C33, by material and method

C40 NbSi2
- calculated, MACE-MPA-0 (machine-learned potential): 475.3 GPa
- calculated, r2SCAN meta-GGA: 467 GPa
- calculated, DFT (PBE): 441.1 GPa
- calculated, DFT (PBEsol): 470.2 GPa
- calculated, PET-MAD-S 1.6 (machine-learned potential): 395.3 GPa
- experiment: 468 GPa (single crystal, resonant ultrasound spectroscopy)

delta-WC
- calculated, DFT-LDA: 1022 GPa
- calculated, HSE06 hybrid DFT: 1067 GPa
- calculated, DFT (PBE): 945 GPa
- calculated, r2SCAN meta-GGA: 993.3 GPa
- calculated, B3LYP: 988 GPa
- calculated, PBE0: 1078 GPa
- calculated, DFT (PBEsol): 987.9 GPa
- calculated, HSEsol: 1094 GPa
- experiment: 972 GPa (single crystal, ultrasonic pulse-echo)

paratellurite (TeO2)
- calculated, MACE-MPA-0 (machine-learned potential): 72.35 GPa
- calculated, DFT (PBEsol): 117.2 GPa
- calculated, r2SCAN meta-GGA: 89.7 GPa
- experiment: 108.5 GPa (paratellurite, 298 K)

t-Te
- calculated, revPBE+D3(BJ): 90.06 GPa
- calculated, r2SCAN meta-GGA: 60.27 GPa
- calculated, PBE+D3: 74.92 GPa
- calculated, DFT-LDA: 89.31 GPa
- calculated, DFT (PBEsol): 88.4 GPa
- calculated, DFT (PBE): 65.03 GPa
- calculated, PET-MAD-S 1.6 (machine-learned potential): 45.56 GPa
- calculated, PET-OMat-S+D3(BJ) (machine-learned potential): 55.78 GPa
- experiment: 71.7 GPa (single crystal)